Calculated properties

| Formula | Symmetry | Case | Theory | Remark | Result | lab value |
|---|---|---|---|---|---|---|
| orthorhombic strontium titanate | Amm2 | -3% uniaxial strain along [001] | rigid-ion Morse (force field) | - | volume per atom 11.9 A^3/atom | unstrained SrTiO3 (Pm-3m): volume 11.85 Å³/atom (diffraction) |
| tetragonal LaYAl2O6 | I-42m | +0.8% uniaxial strain along [100] | DFT-PBEsol | - | CBM effective mass 0.64 mₑ | - |
| Se | P3121 | - | DFT (LDA) | - | Voigt–Reuss–Hill shear modulus 25.21 GPa; Young's modulus (Voigt–Reuss–Hill average) 62.24 GPa; C11 52.41 GPa; C12 15.23 GPa; C13 36.59 GPa | Se (amorphous): Young's modulus 9.62 GPa; Se (gray, P3121): shear modulus 6.46 GPa |
| monoclinic ordered GaP0.4As0.4Sb0.2 | Cm | +2% biaxial strain in the (001) plane, other dimensions held | DFT (LDA) | - | calculated minimum vertical band gap 0.177 eV | - |
| rhombohedral LiMnF3 | R-3 | -1.5% biaxial strain in the (11-20) plane | PET-OMat-S (machine-learned potential) | - | volume per atom 11.5 A^3/atom | - |
| sphalerite (zinc sulfide) | - | - | MS2 | - | volume per atom 19.6 A^3/atom | volume 20.51 Å³/atom (diffraction) |
| rhombohedral Sn2Pb2CGe3 | R3m | - | PET-OMat-S (machine-learned potential) | - | volume per atom 28.2 A^3/atom | - |
| orthorhombic W3ReO12 | Pmm2 | - | DFT-PBEsol | - | density ρ 7.067 g/cm³; ⟨dNN⟩ 1.825 Å; length of lattice vector a 5.324 Å; b-axis lattice constant 10.65 Å; lattice constant c 3.852 Å; average Re-site bond length (5 nearest neighbors) 1.841 Å | - |
| trigonal In2GaPSb2 | P3m1 | - | DFT-PBE | - | Voigt–Reuss–Hill shear modulus 24.40 GPa; Young's modulus (Voigt–Reuss–Hill average) 61.98 GPa; C11 79.89 GPa; C12 29.03 GPa; C13 23.90 GPa; C33 90.64 GPa | - |
| tetragonal PbGeTi2O6 | I4mm | - | PBE0 | - | calculated E_gap 3.75 eV | - |
| rhombohedral Y2Ni3SbCl | R3m | - | DFT-PBE | - | volume per atom 19.0 A^3/atom | - |
| rhombohedral ordered Al0.5In0.5N | R-3m | - | DFT-PBE | - | density ρ 6.577 g/cm³; ⟨dNN⟩ 2.158 Å; length of lattice vector a 3.103 Å; lattice constant c 15.43 Å; average Al-site bond length (6 nearest neighbors) 2.106 Å | - |
| Cr2O3 | R-3c | +2.25% uniaxial strain along [11-20] | rigid-ion Morse (force field) | - | strain-induced change in total energy 4.482 meV atom⁻¹; uniaxial stress (tension positive) 6.582 GPa | - |
| silicon | - | - | DFT-r2SCAN | - | polycrystalline Poisson's ratio ν (Hill average) 0.216; hardness (Vickers, empirical estimate) 10.37 GPa; vL (polycrystal) 9.044 km s⁻¹; speed of sound (shear waves, polycrystal) 5.444 km s⁻¹; Debye temperature (elastic) 659.0 K | Poisson's ratio 0.28 (cubic), microindentation hardness 11.27 GPa, longitudinal speed of sound 9050 m/s (average value), transverse speed of sound 5.34 km/s, Debye temperature 647 K |
| hexagonal sodium antimonide | P63/mmc | +1.5% biaxial strain in the (0001) plane, other dimensions held | PET-OMAD-S (machine-learned potential) | without LO-TO splitting | top zone-centre optical mode 194 1/cm | - |
| rhombohedral AuInNI | R3m | - | rev-vdW-DF2 | - | density of states N(E) averaged over approximately EF ± 0.2 eV 0.340 states/eV per atom; average band velocity magnitude at EF 2.622 10⁵ m/s | - |
| trigonal TiVC | P3m1 | - | DFT-PBEsol | - | density of states N(E) averaged over approximately EF ± 0.2 eV 1.150 states/eV per atom; average band velocity magnitude at EF 2.090 10⁵ m/s | - |
| B20 manganese monosilicide | - | -1.6% biaxial strain in the (001) plane | DFT-PBEsol | - | density of states N(E) averaged over approximately EF ± 0.2 eV 0.725 states/eV per atom; DOS spin polarization near EF -27.72 %; maximum spin magnetic moment on a single atom 0.869 μB; average in-plane normal stress (+ tensile, − compressive) -7.820 GPa | unstrained MnSi (B20, P213): ordered moment 0.4 μB (for Mn, approximate, low-temperature helical phase) |
| cubic chromium monosilicide | P213 | - | AM05 | - | total magnetic moment per atom 0.00 μB/atom | - |
| tetragonal SrGdCuO4 | I4mm | - | DFT-PBEsol | - | length of lattice vector a 3.763 Å; lattice constant c 12.16 Å; density ρ 7.183 g/cm³; ⟨dNN⟩ 2.060 Å | - |
| tetragonal MgSn3Zn2O6 | P4mm | - | DFT-r2SCAN | - | density of states N(E) averaged over approximately EF ± 0.4 eV 0.126 states/eV per atom | - |
| cubic Mg3CuO4 | Pm-3m | - | DFT-PBEsol | - | volume per atom 9.3 A^3/atom | - |
| cubic lutetium dihydride | - | -3% biaxial strain in the (001) plane | PET-OMat-S (machine-learned potential) | - | minimum optical phonon frequency ω_min at the Γ point (imaginary modes negative) 1022 1/cm | - |
| tetragonal Al3FeCo2Ni2 | I4mm | +1.6% uniaxial strain along [100], other dimensions held | MACE-MPA-0 (machine-learned potential) | - | strain-induced change in total energy 2.839 meV atom⁻¹; uniaxial stress (tension positive) 4.709 GPa | - |